Calculated properties

Cu2GaBS4 (space group I-4), on the lattice of Cu2GaBSe4 by PBEsol -> calculated lowest direct bandgap 0.778 eV
Zr2PbBaO6 (space group #25), +1.6% uniaxial strain along [001], other dimensions held by LAK -> calculated lowest direct bandgap 4.287 eV
SiGe (space group R-3m), +3% biaxial strain in the (10-10) plane, other dimensions held by HSE06 (remark: doubtful: the step to a band edge, which was taken from another method's bands, may not hold here) -> calculated lowest direct bandgap 0.684 eV
ordered AlTa0.5Nb0.5O4 (space group #8), -3% biaxial strain in the (001) plane by HSE06@PBE -> calculated lowest direct bandgap 5.488 eV
HfTiSi2O8 (space group I-4m2) by r2SCAN0 -> calculated lowest direct bandgap 5.239 eV
In2AlP2As (space group Imm2) by PBE0@PBE -> calculated lowest direct bandgap 2.423 eV
CuAu-I Ga0.5Al0.5As by PBE -> calculated lowest direct bandgap 0.852 eV
Hg3ZnS2Se2 (space group Cm), on the lattice of Cd3ZnS2Se2 by HSE03 -> calculated lowest direct bandgap 0.478 eV
GeSSe, 2D sheet, +3% biaxial strain in its plane by PW91 -> calculated lowest direct bandgap 0.706 eV
MgZnO2 (space group P3m1), +1.6% biaxial strain in the (0001) plane by HSE06@PBE -> calculated lowest direct bandgap 3.432 eV [expt.: MgZnO2 (alloy, P63mc): band gap = 4.5 eV (film)]
ordered W0.5Mo0.5SeTe (space group #187) by PBE+D3(BJ) -> calculated lowest direct bandgap 0.899 eV
HfTeO4 (space group #65) by HSE06@PBE -> calculated lowest direct bandgap 2.804 eV
RbKTiCl6 (space group F-43m) by LDA+U -> calculated lowest direct bandgap 2.301 eV
SnSi5C6 (space group #8), -3.6% biaxial strain in the (001) plane by PBE -> calculated lowest direct bandgap 2.571 eV
ordered W0.5Mo0.5O3 (space group #103), -2.4% biaxial strain in the (001) plane, other dimensions held by PBEsol -> calculated lowest direct bandgap 0.985 eV
YScInN3 (space group P3m1), -1% uniaxial strain along [0001] by PBEsol -> calculated lowest direct bandgap 2.001 eV